Experimentally, MnCo2Sn (Fm-3m) has a formation enthalpy of -62.5 kJ/mol (give or take 0.029, at 298 K, by direct synthesis calorimetry). DFT (LDA) predicts that L21 MnCo₂Sn (remark: doubtful: it includes the strain energy of another functional's geometry) has a formation energy per atom of -0.03 eV/atom. DFT-PBEsol gives LiLuF4 (space group I41/a) (started as C2/c) an atomic volume of 11.5 A^3/atom. DFT-r2SCAN gives RuGa (space group Immm) a density of states within about 0.2 eV of the Fermi energy of 0.683 states/eV per atom and a mean magnitude of the group velocity on the Fermi surface of 4.587 10⁵ m/s. PET-OMat-S (machine-learned potential) gives rhombohedral Sc₃Ti₅P₈ (space group R3̄m, rhombohedral) a lowest zone-centre optic mode frequency (negative when imaginary) of 103.4 cm⁻¹.